compound & symmetry & system & expt. & method & remark & net spin moment [μB per atom] \\
\hline
FeCo & P4/mmm & in the CoPt lattice & FeCo (Pm-3m): net moment = 2.42 μB/atom (at room temperature, by vibrating sample magnetometry, on an annealed powder) & AM05 & - & 2.21 \\
FeLiF₄ & I4₁/amd & external pressure of 2.5 GPa & - & PBE & not the ground state & 0.83 \\
MnFe2Al2O7 & Cc & - & - & PBE+U & - & 0.00 \\
YTiO3 & P63/mmc & on the lattice of YScO3 & unstrained YTiO3 (phase not stated): saturation moment per atom = 0.168 μB (4.2 K, b and c are easy axes, magnetization) & PBEsol & - & 0.04 \\